Simulation summary

| Formula | Symmetry | Method | Remark | Result | observed |
|---|---|---|---|---|---|
| Cl3 Gd1 | R3̄c | r2SCAN | - | B0 16 GPa | - |
| SrCaSi | Pnma | LAK | - | cell volume per atom 33.9 Å^3/atom | volume 30.63 Å³/atom (diffraction) |
| Cd1 Cu1 O2 | P2₁/m | r2SCAN | - | E_form -0.93 eV atom⁻¹ | - |
| MgIr3B2 | P6/mmm | r2SCAN | - | cell volume per atom 12.8 Å^3/atom | - |
| Hg1 Pr1 Te3 Tl1 | Pnma | r2SCAN+rVV10 | - | theoretical density 7.62 g/cm^3; formation energy with respect to competing phases 5 meV atom⁻¹ | - |
| RbGeCl3 | P21/m | PBE | - | theoretical density 2.55 g/cm^3; formation energy with respect to competing phases -82 meV atom⁻¹; cohesive energy 3.13 eV atom⁻¹ | - |
| Cd2 Ir2 O7 | Fd3̄m | r2SCAN | - | theoretical density 9.24 g/cm^3; formation energy with respect to competing phases -68 meV atom⁻¹; cohesive energy 4.34 eV atom⁻¹; total DOS at the Fermi energy 0.45 per eV per atom | - |
| wurtzite BeO | P6₃mc | diffusion Monte Carlo on cohesion (with LDA's fixed nodes, against r2SCAN) | - | change in cohesive energy on going from DFT to diffusion QMC -0.22 eV atom⁻¹ | - |
| KTcAgH9 | P-6m2 | r2SCAN | - | net Bader charge of hydrogen -0.25 e | - |
| perovskite NaCoF₃ | - | PBE | - | cell volume per atom 12.2 Å^3/atom | volume 11.83 Å³/atom (293 K, diffraction) |
| Cr7 Li17 O24 | P1 | r2SCAN | the magnetic order is undecided | net magnetization 0.23 Bohr magnetons per atom | - |
| Cl2 K1 Mg2 P1 | P3̄m1 | r2SCAN+rVV10 | - | net magnetization 0.00 Bohr magnetons per atom | - |